## CdGeO₈Sn₂Zn₂ (C2/m)
SevenNet-0 (machine-learned potential) results
atomic volume: 13.4 Å^3/atom

## Hf3ZrO8 (Amm2), neutral O vacancy (site 4 of 6), 24-atom cell, from the pure elements
WC results
remark: doubtful: it includes the strain energy of another functional's geometry
E_form: 6.43 eV

## GeSb2S4, neutral Ge vacancy in a sheet, 28-atom cell, from the pure elements
rev-vdW-DF2 results
E_form: 0.96 eV

## Ag₂BiLi₄Pb (R3m)
PBE+D3(BJ) results
remark: doubtful: it includes the strain energy of another functional's geometry
formation energy from the elements: -0.34 eV atom⁻¹

## (0001) hexagonal tantalum disilicide surface, 13.2 Å slab
PBEsol results
density of states within about 0.2 eV of the Fermi energy: 0.655 states/eV per atom

## cinnabar HgTe (P3121), (10-10) surface, 14.3 Å film
PBE+D3(BJ) results
CBM depth below vacuum: 4.49 eV
experiment: HgTe (F-43m): electron affinity = 5.5 eV

## NaMnFeAs2 (Cmme)
r²SCAN results
density of states within about 0.4 eV of the Fermi energy: 0.548 states/eV per atom
degree of spin polarisation around EF: -0.17 %
largest single-site spin moment (m_max): 2.613 μB

## Mo₂N₄NbTi (P2/m)
TPSS results
density of states within about 0.4 eV of the Fermi energy: 0.329 states/eV per atom

## LaScTl₉Y (P3m1)
MACE-MPA-0 (machine-learned potential) results
formation energy from the elements: -0.23 eV atom⁻¹

## (100) ordered In₀.₆Ga₀.₄As surface (Imm2), 8.4 Å slab
PBEsol results
computed direct gap Eg,dir: 1.000 eV

## wurtzite ZnTe (P63mc)
PBE0@PBE results
computed band gap Eg: 2.67 eV
experiment: ZnTe (P63mc): band gap = 2.3 eV (nanostructure, micro-photoluminescence of single nanowires at room temperature)

## Ca2NI (R-3m), (11-20) surface, 7.5 Å film
PBE results
VBM depth below vacuum: 3.43 eV

## (112̄0) AlGaNP surface (R3m), 3.5 Å slab
PBE+D3(BJ) results
remark: doubtful: it includes the strain energy of another functional's geometry
specific surface energy: 0.70 J m-2

## (110) BCuS₂ surface (I4̄2d), 7.0 Å slab
PBE results
remark: doubtful: it includes the strain energy of another functional's geometry
specific surface energy: 0.18 J m-2

## As₂Te₃ (arsenic telluride) (C2/m), sheet, 2-layer-thick film
PBEsol+D3 results
CBM depth below vacuum: 4.25 eV

## Ge2Sc2Se5 (P-3m1)
LDA results
atomic volume: 22.0 Å^3/atom